First-principles data

LaSc3Te6 (P21/m) / Boltzmann equation in r²SCAN+rVV10 / wave-like tunneling fraction of the lattice thermal conductivity at room temperature from the Boltzmann transport equation with r2SCAN 10.17 % / ratio of largest to smallest principal lattice thermal conductivity at room temperature from the phonon Boltzmann equation at the r²SCAN level 2.25 / smallest principal value of the lattice thermal conductivity tensor at room temperature from the Boltzmann transport equation with r²SCAN 1.20 W/(m·K) / average phonon linewidth-to-frequency ratio at room temperature from the Boltzmann transport equation with r2SCAN 1.75 % / lattice thermal conductivity (κ_xx + κ_yy + κ_zz)/3 at room temperature (r2SCAN, BTE) 1.87 W/(m·K)
magnesium gallium nitride (Mg₃GaN) (#221) / Boltzmann equation in r²SCAN / wave-like tunneling fraction of the lattice thermal conductivity at room temperature from the Boltzmann transport equation with r2SCAN 2.85 % / average phonon linewidth-to-frequency ratio at room temperature from the Boltzmann transport equation with r2SCAN 1.50 %
wurtzite zinc monoselenide (#186) / Boltzmann equation in r²SCAN / wave-like tunneling fraction of the lattice thermal conductivity at room temperature from the Boltzmann transport equation with r2SCAN 0.31 % / ratio of largest to smallest principal lattice thermal conductivity at room temperature from the phonon Boltzmann equation at the r²SCAN level 1.06 / smallest principal value of the lattice thermal conductivity tensor at room temperature from the Boltzmann transport equation with r²SCAN 16.62 W/(m·K) / average phonon linewidth-to-frequency ratio at room temperature from the Boltzmann transport equation with r2SCAN 0.91 % / κ_l,avg at room temperature (r²SCAN) 16.9 W/(m·K) [lab value: ZnSe (F-43m): thermal conductivity 0.19 W/(cm K) (298 K)]
cadmium germanium diphosphide chalcopyrite / Boltzmann equation in r²SCAN+rVV10 / wave-like tunneling fraction of the lattice thermal conductivity at room temperature from the Boltzmann transport equation with r2SCAN 1.00 % / ratio of largest to smallest principal lattice thermal conductivity at room temperature from the phonon Boltzmann equation at the r²SCAN level 1.04 / smallest principal value of the lattice thermal conductivity tensor at room temperature from the Boltzmann transport equation with r²SCAN 13.69 W/(m·K) / average phonon linewidth-to-frequency ratio at room temperature from the Boltzmann transport equation with r2SCAN 0.68 % / lattice thermal conductivity (κ_xx + κ_yy + κ_zz)/3 at room temperature (r2SCAN, BTE) 14.06 W/(m·K) [lab value: thermal conductivity 11 W/(m K) (300 K)]
cadmium manganese telluride (Cd₃MnTe₄) (#25) / Boltzmann equation in r²SCAN+rVV10 / wave-like tunneling fraction of the lattice thermal conductivity at room temperature from the Boltzmann transport equation with r2SCAN 2.33 % / average phonon linewidth-to-frequency ratio at room temperature from the Boltzmann transport equation with r2SCAN 2.14 %
yttrium zirconium oxide (Y₄Zr₃O₁₂) (#2) / Boltzmann equation in r²SCAN / wave-like tunneling fraction of the lattice thermal conductivity at room temperature from the Boltzmann transport equation with r2SCAN 9.13 % / ratio of largest to smallest principal lattice thermal conductivity at room temperature from the phonon Boltzmann equation at the r²SCAN level 1.37 / smallest principal value of the lattice thermal conductivity tensor at room temperature from the Boltzmann transport equation with r²SCAN 5.38 W/(m·K) / average phonon linewidth-to-frequency ratio at room temperature from the Boltzmann transport equation with r2SCAN 2.10 % / lattice thermal conductivity (κ_xx + κ_yy + κ_zz)/3 at room temperature (r2SCAN, BTE) 6.37 W/(m·K)
BiScO₃ (bismuth scandium oxide) (#15) / Boltzmann equation in r²SCAN+rVV10 / wave-like tunneling fraction of the lattice thermal conductivity at room temperature from the Boltzmann transport equation with r2SCAN 21.11 % / ratio of largest to smallest principal lattice thermal conductivity at room temperature from the phonon Boltzmann equation at the r²SCAN level 1.25 / smallest principal value of the lattice thermal conductivity tensor at room temperature from the Boltzmann transport equation with r²SCAN 2.15 W/(m·K) / average phonon linewidth-to-frequency ratio at room temperature from the Boltzmann transport equation with r2SCAN 3.17 % / lattice thermal conductivity (κ_xx + κ_yy + κ_zz)/3 at room temperature (r2SCAN, BTE) 2.36 W/(m·K)
Y₂WO₆ (yttrium oxytungstate) (#13) / Boltzmann equation in r²SCAN / wave-like tunneling fraction of the lattice thermal conductivity at room temperature from the Boltzmann transport equation with r2SCAN 11.27 % / ratio of largest to smallest principal lattice thermal conductivity at room temperature from the phonon Boltzmann equation at the r²SCAN level 1.39 / smallest principal value of the lattice thermal conductivity tensor at room temperature from the Boltzmann transport equation with r²SCAN 4.10 W/(m·K) / r2SCAN average phonon linewidth-to-frequency ratio at room temperature 1.9 % / lattice thermal conductivity (κ_xx + κ_yy + κ_zz)/3 at room temperature (r2SCAN, BTE) 4.73 W/(m·K)
BeSnAsP (#9) / Boltzmann equation in r²SCAN / wave-like tunneling fraction of the lattice thermal conductivity at room temperature from the Boltzmann transport equation with r2SCAN 0.11 % / ratio of largest to smallest principal lattice thermal conductivity at room temperature from the phonon Boltzmann equation at the r²SCAN level 1.11 / smallest principal value of the lattice thermal conductivity tensor at room temperature from the Boltzmann transport equation with r²SCAN 26.40 W/(m·K) / average phonon linewidth-to-frequency ratio at room temperature from the Boltzmann transport equation with r2SCAN 0.40 % / κ_l,avg at room temperature (r²SCAN) 28.0 W/(m·K)
bismuth cobalt oxide (Bi₆CoO₁₂) (#2) / Boltzmann equation in r²SCAN / wave-like tunneling fraction of the lattice thermal conductivity at room temperature from the Boltzmann transport equation with r2SCAN 53.00 % / average phonon linewidth-to-frequency ratio at room temperature from the Boltzmann transport equation with r2SCAN 6.40 %
calcium indium phosphide (CaIn₂P₂) (#194) / Boltzmann equation in r²SCAN+rVV10 / wave-like tunneling fraction of the lattice thermal conductivity at room temperature from the Boltzmann transport equation with r2SCAN 1.70 % / ratio of largest to smallest principal lattice thermal conductivity at room temperature from the phonon Boltzmann equation at the r²SCAN level 1.15 / smallest principal value of the lattice thermal conductivity tensor at room temperature from the Boltzmann transport equation with r²SCAN 5.99 W/(m·K) / average phonon linewidth-to-frequency ratio at room temperature from the Boltzmann transport equation with r2SCAN 1.47 % / average κ_lat (r2SCAN+vdW, 300 K) 6.6 W/(m·K)
barium hafnium oxide (Ba₄HfO₆) (#167) / Boltzmann equation in r²SCAN / wave-like tunneling fraction of the lattice thermal conductivity at room temperature from the Boltzmann transport equation with r2SCAN 16.44 % / ratio of largest to smallest principal lattice thermal conductivity at room temperature from the phonon Boltzmann equation at the r²SCAN level 1.50 / lowest directional κ_L at room temperature (r2SCAN) 1.99 W/(m·K) / average phonon linewidth-to-frequency ratio at room temperature from the Boltzmann transport equation with r2SCAN 3.04 % / lattice thermal conductivity (κ_xx + κ_yy + κ_zz)/3 at room temperature (r2SCAN, BTE) 2.31 W/(m·K)
indium aluminum nitride (InAl₂N₃) (#36) / Boltzmann equation in r²SCAN / wave-like tunneling fraction of the lattice thermal conductivity at room temperature from the Boltzmann transport equation with r2SCAN 0.27 % / ratio of largest to smallest principal lattice thermal conductivity at room temperature from the phonon Boltzmann equation at the r²SCAN level 1.07 / smallest principal value of the lattice thermal conductivity tensor at room temperature from the Boltzmann transport equation with r²SCAN 61.09 W/(m·K) / average phonon linewidth-to-frequency ratio at room temperature from the Boltzmann transport equation with r2SCAN 0.36 % / κ_l,avg at room temperature (r²SCAN) 63.7 W/(m·K)
MgGeAs₂ (magnesium germanium diarsenide) (#122) / Boltzmann equation in r²SCAN / wave-like tunneling fraction of the lattice thermal conductivity at room temperature from the Boltzmann transport equation with r2SCAN 0.97 % / ratio of largest to smallest principal lattice thermal conductivity at room temperature from the phonon Boltzmann equation at the r²SCAN level 1.12 / smallest principal value of the lattice thermal conductivity tensor at room temperature from the Boltzmann transport equation with r²SCAN 15.28 W/(m·K) / r2SCAN average phonon linewidth-to-frequency ratio at room temperature 0.6 % / lattice thermal conductivity (κ_xx + κ_yy + κ_zz)/3 at room temperature (r2SCAN, BTE) 15.91 W/(m·K)
lanthanum molybdenum oxide (La₆MoO₁₂) (#148) / Boltzmann equation in r²SCAN / wave-like tunneling fraction of the lattice thermal conductivity at room temperature from the Boltzmann transport equation with r2SCAN 14.02 % / ratio of largest to smallest principal lattice thermal conductivity at room temperature from the phonon Boltzmann equation at the r²SCAN level 1.31 / lowest directional κ_L at room temperature (r2SCAN) 2.81 W/(m·K) / average phonon linewidth-to-frequency ratio at room temperature from the Boltzmann transport equation with r2SCAN 3.29 % / lattice thermal conductivity (κ_xx + κ_yy + κ_zz)/3 at room temperature (r2SCAN, BTE) 3.11 W/(m·K)
ZnInGaO₄ (IGZO) (#160) / Boltzmann equation in r²SCAN / wave-like tunneling fraction of the lattice thermal conductivity at room temperature from the Boltzmann transport equation with r2SCAN 0.99 % / ratio of largest to smallest principal lattice thermal conductivity at room temperature from the phonon Boltzmann equation at the r²SCAN level 1.51 / smallest principal value of the lattice thermal conductivity tensor at room temperature from the Boltzmann transport equation with r²SCAN 16.75 W/(m·K) / average phonon linewidth-to-frequency ratio at room temperature from the Boltzmann transport equation with r2SCAN 1.37 % / lattice thermal conductivity (κ_xx + κ_yy + κ_zz)/3 at room temperature (r2SCAN, BTE) 22.39 W/(m·K)
B1 barium monotelluride / Boltzmann equation in r²SCAN / wave-like tunneling fraction of the lattice thermal conductivity at room temperature from the Boltzmann transport equation with r2SCAN 0.54 % / ratio of largest to smallest principal lattice thermal conductivity at room temperature from the phonon Boltzmann equation at the r²SCAN level 1.00 / smallest principal value of the lattice thermal conductivity tensor at room temperature from the Boltzmann transport equation with r²SCAN 8.30 W/(m·K) / average phonon linewidth-to-frequency ratio at room temperature from the Boltzmann transport equation with r2SCAN 0.97 % / lattice thermal conductivity (κ_xx + κ_yy + κ_zz)/3 at room temperature (r2SCAN, BTE) 8.30 W/(m·K)
monoclinic strontium zinc tungstate / Boltzmann equation in r²SCAN / wave-like tunneling fraction of the lattice thermal conductivity at room temperature from the Boltzmann transport equation with r2SCAN 19.51 % / ratio of largest to smallest principal lattice thermal conductivity at room temperature from the phonon Boltzmann equation at the r²SCAN level 1.16 / lowest directional κ_L at room temperature (r2SCAN) 2.44 W/(m·K) / average phonon linewidth-to-frequency ratio at room temperature from the Boltzmann transport equation with r2SCAN 3.48 % / lattice thermal conductivity (κ_xx + κ_yy + κ_zz)/3 at room temperature (r2SCAN, BTE) 2.63 W/(m·K)
magnesium tungsten nitride (Mg₃WN₄) (#31) / Boltzmann equation in r²SCAN / wave-like tunneling fraction of the lattice thermal conductivity at room temperature from the Boltzmann transport equation with r2SCAN 0.63 % / ratio of largest to smallest principal lattice thermal conductivity at room temperature from the phonon Boltzmann equation at the r²SCAN level 1.32 / smallest principal value of the lattice thermal conductivity tensor at room temperature from the Boltzmann transport equation with r²SCAN 31.69 W/(m·K) / average phonon linewidth-to-frequency ratio at room temperature from the Boltzmann transport equation with r2SCAN 0.66 % / lattice thermal conductivity (κ_xx + κ_yy + κ_zz)/3 at room temperature (r2SCAN, BTE) 37.41 W/(m·K) / average lattice thermal conductivity at room temperature for a grain size of 20 nm (r2SCAN) 7.05 W/(m·K)
bismuth zirconium oxide (BiZrO₄) (#2) / Boltzmann equation in r²SCAN / wave-like tunneling fraction of the lattice thermal conductivity at room temperature from the Boltzmann transport equation with r2SCAN 23.45 % / ratio of largest to smallest principal lattice thermal conductivity at room temperature from the phonon Boltzmann equation at the r²SCAN level 1.18 / smallest principal value of the lattice thermal conductivity tensor at room temperature from the Boltzmann transport equation with r²SCAN 2.13 W/(m·K) / average phonon linewidth-to-frequency ratio at room temperature from the Boltzmann transport equation with r2SCAN 3.16 % / κ_l,avg at room temperature (r²SCAN) 2.3 W/(m·K)
In₅Se₅Br (#31) / Boltzmann equation in r²SCAN / wave-like tunneling fraction of the lattice thermal conductivity at room temperature from the Boltzmann transport equation with r2SCAN 43.00 % / ratio of largest to smallest principal lattice thermal conductivity at room temperature from the phonon Boltzmann equation at the r²SCAN level 2.13 / smallest principal value of the lattice thermal conductivity tensor at room temperature from the Boltzmann transport equation with r²SCAN 0.30 W/(m·K) / average phonon linewidth-to-frequency ratio at room temperature from the Boltzmann transport equation with r2SCAN 7.40 % / lattice thermal conductivity (κ_xx + κ_yy + κ_zz)/3 at room temperature (r2SCAN, BTE) 0.43 W/(m·K) / average lattice thermal conductivity at room temperature for a grain size of 20 nm (r2SCAN) 0.35 W/(m·K)
SrMg2F6 (P-31m) / Boltzmann equation in r²SCAN / wave-like tunneling fraction of the lattice thermal conductivity at room temperature from the Boltzmann transport equation with r2SCAN 7.00 % / ratio of largest to smallest principal lattice thermal conductivity at room temperature from the phonon Boltzmann equation at the r²SCAN level 1.37 / smallest principal value of the lattice thermal conductivity tensor at room temperature from the Boltzmann transport equation with r²SCAN 4.34 W/(m·K) / average phonon linewidth-to-frequency ratio at room temperature from the Boltzmann transport equation with r2SCAN 2.30 % / κ_l,avg at room temperature (r²SCAN) 5.4 W/(m·K)
calcium magnesium sulfide (CaMgS₂) (#166) / Boltzmann equation in r²SCAN+rVV10 / wave-like tunneling fraction of the lattice thermal conductivity at room temperature from the Boltzmann transport equation with r2SCAN 2.28 % / ratio of largest to smallest principal lattice thermal conductivity at room temperature from the phonon Boltzmann equation at the r²SCAN level 1.17 / smallest principal value of the lattice thermal conductivity tensor at room temperature from the Boltzmann transport equation with r²SCAN 10.32 W/(m·K) / average phonon linewidth-to-frequency ratio at room temperature from the Boltzmann transport equation with r2SCAN 1.19 % / average κ_lat (r2SCAN+vdW, 300 K) 10.9 W/(m·K)
Rb₂Zn₃SiP₄ (#21) / Boltzmann equation in r²SCAN+rVV10 / wave-like tunneling fraction of the lattice thermal conductivity at room temperature from the Boltzmann transport equation with r2SCAN 7.54 % / ratio of largest to smallest principal lattice thermal conductivity at room temperature from the phonon Boltzmann equation at the r²SCAN level 1.73 / smallest principal value of the lattice thermal conductivity tensor at room temperature from the Boltzmann transport equation with r²SCAN 1.30 W/(m·K) / average phonon linewidth-to-frequency ratio at room temperature from the Boltzmann transport equation with r2SCAN 2.52 % / average κ_lat (r2SCAN+vdW, 300 K) 1.93 W/(m·K)
In₆TeO₁₂ (#148) / Boltzmann equation in r²SCAN / wave-like tunneling fraction of the lattice thermal conductivity at room temperature from the Boltzmann transport equation with r2SCAN 10.00 % / ratio of largest to smallest principal lattice thermal conductivity at room temperature from the phonon Boltzmann equation at the r²SCAN level 1.30 / smallest principal value of the lattice thermal conductivity tensor at room temperature from the Boltzmann transport equation with r²SCAN 4.63 W/(m·K) / average phonon linewidth-to-frequency ratio at room temperature from the Boltzmann transport equation with r2SCAN 2.40 % / κ_l,avg at room temperature (r²SCAN) 5.09 W/(m·K)
SrW2O6 (C2/m) / Boltzmann equation in r²SCAN / wave-like tunneling fraction of the lattice thermal conductivity at room temperature from the Boltzmann transport equation with r2SCAN 2.82 % / ratio of largest to smallest principal lattice thermal conductivity at room temperature from the phonon Boltzmann equation at the r²SCAN level 2.01 / smallest principal value of the lattice thermal conductivity tensor at room temperature from the Boltzmann transport equation with r²SCAN 3.77 W/(m·K) / average phonon linewidth-to-frequency ratio at room temperature from the Boltzmann transport equation with r2SCAN 1.60 % / lattice thermal conductivity (κ_xx + κ_yy + κ_zz)/3 at room temperature (r2SCAN, BTE) 6.23 W/(m·K)
Cu2ZnSiSeS3 (Cm) / Boltzmann equation in r²SCAN / wave-like tunneling fraction of the lattice thermal conductivity at room temperature from the Boltzmann transport equation with r2SCAN 1.69 % / ratio of largest to smallest principal lattice thermal conductivity at room temperature from the phonon Boltzmann equation at the r²SCAN level 1.13 / smallest principal value of the lattice thermal conductivity tensor at room temperature from the Boltzmann transport equation with r²SCAN 6.51 W/(m·K) / average phonon linewidth-to-frequency ratio at room temperature from the Boltzmann transport equation with r2SCAN 2.47 % / κ_l,avg at room temperature (r²SCAN) 6.8 W/(m·K)
Ca2PtO4 (Cmmm) / Boltzmann equation in r²SCAN / wave-like tunneling fraction of the lattice thermal conductivity at room temperature from the Boltzmann transport equation with r2SCAN 0.76 % / ratio of largest to smallest principal lattice thermal conductivity at room temperature from the phonon Boltzmann equation at the r²SCAN level 3.33 / smallest principal value of the lattice thermal conductivity tensor at room temperature from the Boltzmann transport equation with r²SCAN 12.87 W/(m·K) / average phonon linewidth-to-frequency ratio at room temperature from the Boltzmann transport equation with r2SCAN 1.03 % / lattice thermal conductivity (κ_xx + κ_yy + κ_zz)/3 at room temperature (r2SCAN, BTE) 23.32 W/(m·K) / average lattice thermal conductivity at room temperature for a grain size of 20 nm (r2SCAN) 7.48 W/(m·K)
Sr2Y2O5 (Pbam) / Boltzmann equation in r²SCAN / wave-like tunneling fraction of the lattice thermal conductivity at room temperature from the Boltzmann transport equation with r2SCAN 17.32 % / ratio of largest to smallest principal lattice thermal conductivity at room temperature from the phonon Boltzmann equation at the r²SCAN level 1.41 / smallest principal value of the lattice thermal conductivity tensor at room temperature from the Boltzmann transport equation with r²SCAN 2.08 W/(m·K) / average phonon linewidth-to-frequency ratio at room temperature from the Boltzmann transport equation with r2SCAN 4.19 % / κ_l,avg at room temperature (r²SCAN) 2.57 W/(m·K)
AgGaTeSe (#24) / Boltzmann equation in r²SCAN+rVV10 / wave-like tunneling fraction of the lattice thermal conductivity at room temperature from the Boltzmann transport equation with r2SCAN 20.31 % / ratio of largest to smallest principal lattice thermal conductivity at room temperature from the phonon Boltzmann equation at the r²SCAN level 1.11 / smallest principal value of the lattice thermal conductivity tensor at room temperature from the Boltzmann transport equation with r²SCAN 0.58 W/(m·K) / average phonon linewidth-to-frequency ratio at room temperature from the Boltzmann transport equation with r2SCAN 5.84 % / average κ_lat (r2SCAN+vdW, 300 K) 0.599 W/(m·K)
CuZn2GaTe4 (I-42m) / Boltzmann equation in r²SCAN / wave-like tunneling fraction of the lattice thermal conductivity at room temperature from the Boltzmann transport equation with r2SCAN 1.07 % / ratio of largest to smallest principal lattice thermal conductivity at room temperature from the phonon Boltzmann equation at the r²SCAN level 1.01 / smallest principal value of the lattice thermal conductivity tensor at room temperature from the Boltzmann transport equation with r²SCAN 12.13 W/(m·K) / average phonon linewidth-to-frequency ratio at room temperature from the Boltzmann transport equation with r2SCAN 1.00 % / κ_l,avg at room temperature (r²SCAN) 12.22 W/(m·K)
MgAl₂O₄ (magnesium aluminium oxide) (#74) / Boltzmann equation in r²SCAN / wave-like tunneling fraction of the lattice thermal conductivity at room temperature from the Boltzmann transport equation with r2SCAN 1.47 % / ratio of largest to smallest principal lattice thermal conductivity at room temperature from the phonon Boltzmann equation at the r²SCAN level 1.04 / smallest principal value of the lattice thermal conductivity tensor at room temperature from the Boltzmann transport equation with r²SCAN 45.87 W/(m·K) / r2SCAN average phonon linewidth-to-frequency ratio at room temperature 0.5 % / lattice thermal conductivity (κ_xx + κ_yy + κ_zz)/3 at room temperature (r2SCAN, BTE) 47.14 W/(m·K) [lab value: MgAl2O4 (spinel, Fd-3m): thermal conductivity 14.6 W/(m K) (298 K)]